First-principles data

## Mg3Al3Sb3SO2 in Cm, on the lattice of Cd3Al3Sb3SO2
HSE06 results
calculated smallest direct gap: 0.479 eV

## InGa2N3 in Imm2
DD-PBE0 results
calculated smallest direct gap: 1.641 eV

## Na2CdTe2 in P3m1
PBEsol results
calculated smallest direct gap: 0.545 eV

## GaAlSSe2 in Cc
PBE0-1/3 results
calculated smallest direct gap: 4.573 eV
shear modulus (Hill average): 23.34 GPa
Young's modulus (Hill average): 56.68 GPa
Poisson's ratio (Hill average): 0.214
longitudinal speed of sound in a polycrystal: 4.038 km/s
transverse speed of sound in a polycrystal: 2.435 km/s

## CsBrF2 in R-3m
GW (G0W0@r²SCAN) results
calculated smallest direct gap: 7.142 eV

## Mg4HgS2Se3 in R3m
M06-SX results
calculated smallest direct gap: 1.897 eV

## Cs2TlInCl4 in P2/m, on the lattice of Cs2TlInBr4
PBEsol results
calculated smallest direct gap: 3.044 eV

## cubic ZrO2 in Fm-3m
PBE0 results
calculated smallest direct gap: 6.118 eV
expt.: ZrO2 (monoclinic, P21/c): smallest direct gap 5.3 eV (electron energy loss spectroscopy)